DFT results

Formula & Symmetry & Case & Method & Remark & Result & experimental value \\
\hline
FeV$_3$P$_4$ & Pm, monoclinic & - & PBEsol & - & volume per atom 12.5 Å3/atom & - \\
L12 VPd$_3$ & - & +0.5% biaxial strain in the (001) plane & PBEsol+SOC & - & density of states within about 0.2 eV of the Fermi energy 1.215 states/eV per atom; highest spin moment of any atom 1.348 Bohr magnetons; max. abs. orbital moment on a single atom 0.024 Bohr magnetons & - \\
FePt3Ni8 & P2/m & - & PBEsol & - & volume per atom 11.7 Å3/atom & - \\
SiSbTe3 & Cm & Cm order with 33% unlike pairs & HSE06 & - & calculated band gap E$_g$ 0.00 eV & SiSbTe3 (R-3): band gap = 0.6 eV (powder, optical absorption edge) \\
KP$_3$O$_8$ & C2/m, monoclinic & - & TPSS & doubtful & orientationally averaged effective hole mass (harmonic average) 2.253 m₀ & - \\
Zr$_3$AlSe & Cmcm, orthorhombic & - & PBEsol & - & volume per atom 20.9 Å3/atom & - \\
PbGeBr4 & P2/m & - & PET-OMat-S (machine-learned potential) & doubtful: it includes the strain energy of another functional's geometry & ΔE$_f$ -0.88 eV atom⁻¹ & - \\
K$_2$InGaSb$_2$ & Cm, monoclinic & - & r²SCAN & - & calculated band gap E$_g$ 0.20 eV & - \\